Computed values

formula; symmetry; system; experiment; method; volume [Å^3/atom]
strontium lead copper oxide SrPbCu4O6; C2/m; -; -; SevenNet-0 (machine-learned potential); 13.8
Sr2Au4AgSn3; P-4m2; +1% biaxial strain in the (001) plane; -; r2SCAN; 24.8
C12H12N2O2; P-1; at 3 GPa; -; rVV10; 7.9
intermetallic La2IrIn8; P4/mmm; -; volume = 24.79 Å³/atom (293 K, diffraction); r2SCAN; 25.3